Calculated properties

We ran DFT (r2SCAN) on trigonal NaIr(SO4)2 (space group P-3) and found that its heat of formation is -1.35 eV atom⁻¹.
When ZnSb2O3Cl2 (space group Pnma) is calculated with optB86b-vdW, the density ρ is 4.63 g cm⁻³.
We ran r2SCAN+rVV10 on Y2CF2 (space group R-3m) and found that its density ρ is 4.83 g cm⁻³, its formation energy ΔE_cp relative to the most competing phases is 90 meV/atom and its E_coh per atom is 6.29 eV atom⁻¹.
We ran DFT (r2SCAN) on hexagonal BeWN2 (space group P-6m2) and found that its total magnetic moment per atom is 0.00 Bohr magnetons per atom.
We ran DFT (PBE) on hexagonal Rh6BiSbAs3 (space group P-6m2) and found that its density ρ is 10.58 g cm⁻³, its formation energy ΔE_cp relative to the most competing phases is 47 meV/atom, its E_coh per atom is 4.79 eV atom⁻¹ and its DOS(E_F) is 0.44 per eV per atom.
When Sr2GaTaO6 (space group I4/m) is calculated with DFT (r2SCAN), the highest Γ-point phonon frequency without LO–TO splitting is 854 1/cm, the strongest IR peak wavenumber is 241 1/cm, the fraction of the total IR intensity in the strongest line is 32 %, the IR intensity of the strongest mode is 3290 km/mol per formula unit and the total integrated infrared absorption intensity per unit volume is 84.07 km/mol per Å³.
When trigonal SrAs2O6 (space group P-31m) is calculated with DFT (r2SCAN), the electron band mass is 0.48 m_0.
We ran hybrid DFT (HSE06) on xenotime-type lutetium phosphate and found that its computed min. direct gap is 7.99 eV, its density ρ is 6.46 g cm⁻³ and its formation energy ΔE_cp relative to the most competing phases is -171 meV/atom. In experiments on it, the optical gap is 8.6 eV (host exciton creation energy) and the density is 6.53 g/cm³.
We ran r2SCAN+rVV10 on tetragonal Cd3Te2Br2 (space group P-4m2) and found that its electron effective mass for density of states calculations is 0.15 m_0, its effective electron mass m_n* in the direction of lowest mass is 0.15 m_0, its m*_e along the heaviest axis is 0.17 m_0, its splitting between the lowest and next conduction bands at the conduction band minimum is 2.06 eV, its density of states effective mass of holes m_dh is 2.39 m_0 and its hole effective mass in the lightest direction is 0.55 m_0.
When orthorhombic Ba(SeH)I (space group P212121) is calculated with r2SCAN+rVV10, the heat of formation is -1.42 eV atom⁻¹.
We ran the Bethe-Salpeter equation (on r2SCAN's bands, from G0W0's gap) on CsPaF6 (space group R-3) (gap: G0W0) and found that its computed energy of the lowest optically active exciton (with E_g from G0W0) is 7.44 eV.
We ran r2SCAN+rVV10 on SrZn2Al2 (space group I4/mmm) and found that its density ρ is 4.49 g cm⁻³, its formation energy ΔE_cp relative to the most competing phases is -33 meV/atom, its E_coh per atom is 2.89 eV atom⁻¹ and its DOS(E_F) is 0.34 per eV per atom.
We ran PBEsol, of the electrons alone on hexagonal CsLaO2 (space group P63/mmc) and found that its refractive index n is 2.058 and its birefringence δ is 0.079.
We ran hybrid DFT (HSE06) on tetragonal NaAlSe2 (space group I-42d) and found that its total magnetic moment per atom is 0.00 Bohr magnetons per atom.
We ran an independent-particle absorption spectrum (r2SCAN, shifted to HSE06's gap) on delafossite CuAlO2 (space group R-3m) and found that its 589 nm birefringence is 0.367, its n(589 nm) is 2.24 and its computed energy of the absorption threshold above the fundamental gap is 0.49 eV.
When hexagonal LaIr3Al2 (space group P6/mmm) is calculated with linear response in PBEsol, the dimensionless e-ph coupling constant is 1.31.
When rhombohedral LiPt2Ga4 (space group R-3m) is calculated with DFT (r2SCAN), the total magnetic moment per atom is 0.00 Bohr magnetons per atom.
We ran DFT (PBEsol) on Mg2Ru2Ge (space group P4/mbm) (wavelength: 633, thickness: 10) and found that its ⟨σ_abs⟩/V over the 400–700 nm band for a small sphere in H₂O is 17.9 μm² per μm³, its ⟨σ_abs⟩/V over the 700–1350 nm band for a small sphere in H₂O is 3.6 μm² per μm³ and its avg. imaginary dielectric constant from band-to-band transitions (800–2500 nm) is 19.4.
We ran DFT (r2SCAN) on rhombohedral Ni3Be3As2 (space group R-3m) and found that its density ρ is 6.53 g cm⁻³, its formation energy ΔE_cp relative to the most competing phases is 230 meV/atom, its E_coh per atom is 4.04 eV atom⁻¹ and its DOS(E_F) is 0.42 per eV per atom.
We ran hybrid DFT (HSE06) on cubic In2TeCl6 (space group Fm-3m) and found that its computed band gap E_g is 3.09 eV.
We ran hybrid DFT (HSE06) on triclinic SrS3O10 (space group P1) and found that its computed min. direct gap is 7.55 eV.
When tetragonal Ir3Pt2Be3 (space group P4/mmm) is calculated with DFT (r2SCAN), the density ρ is 17.35 g cm⁻³, the formation energy ΔE_cp relative to the most competing phases is 62 meV/atom, the E_coh per atom is 6.03 eV atom⁻¹ and the DOS(E_F) is 0.52 per eV per atom.
When γ-TiH (space group P42/mmc) is calculated with DFT (r2SCAN), the total magnetic moment per atom is 0.00 Bohr magnetons per atom.
We ran r2SCAN+rVV10 with independent particles and HSE06's gap, at long wavelengths on orthorhombic Na3VOS3 (space group Cmc21) (gap: HSE06, wavelength: 589, thickness: 500) and found that its n(0) (IPA) is 2.15 and its static birefringence Δn (IPA) is 0.280.
We ran PBEsol with the coupling to phonons on hexagonal TaNb2GaB4 (space group P-6m2) and found that its electronic specific heat coefficient γ is 9.30 mJ/(mol K²).
When monoclinic PtGeO4 (space group P2/m) is calculated with hybrid DFT (HSE06), the computed band gap E_g is 1.41 eV.
We ran r2SCAN+rVV10, averaged at 300 K on ThTe2Br2 (space group C2/m) and found that its average hole effective mass is 0.68 m_0.
When tetragonal rubidium indium diselenide (space group I4/mcm) (carriers: electrons) is calculated with PBEsol, with HSE06's band energies, the best-axis electron mobility from a full-matrix-element calculation is 210 cm²/Vs, the electron mobility perpendicular to the c axis in a tetragonal, trigonal or hexagonal crystal is 130 cm²/Vs, the electron mobility μ_e in the [001] direction is 210 cm²/Vs, the electron weighted mobility μ_w (mobility × DOS mass^(3/2)) is 20 cm²/Vs, the electron transport relaxation time τ_e is 23 fs and the thermopower magnitude at an electron density of 10¹⁸ cm⁻³ from the same model is 300 μV K⁻¹.
We ran DFT (r2SCAN) on orthorhombic Mg5Ga3Sn (space group Amm2) and found that its total magnetic moment per atom is 0.00 Bohr magnetons per atom.
When β-hafnium nitride bromide (space group R-3m) is calculated with DFT (r2SCAN), the electron effective mass for density of states calculations is 3.03 m_0, the effective electron mass m_n* in the direction of lowest mass is 0.60 m_0, the m*_e along the heaviest axis is 33 m_0, the splitting between the lowest and next conduction bands at the conduction band minimum is 1.28 eV, the density of states effective mass of holes m_dh is 1.36 m_0 and the hole effective mass in the lightest direction is 0.56 m_0.
We ran r2SCAN+rVV10 on monoclinic Te7O12F4 (space group C2) and found that its density ρ is 5.56 g cm⁻³, its formation energy ΔE_cp relative to the most competing phases is 36 meV/atom and its E_coh per atom is 3.76 eV atom⁻¹.
When rhombohedral Pd3Pb2Se2 (space group R-3m) is calculated with r2SCAN, from the Fermi surface, the average unscreened plasma frequency is 2.05 eV.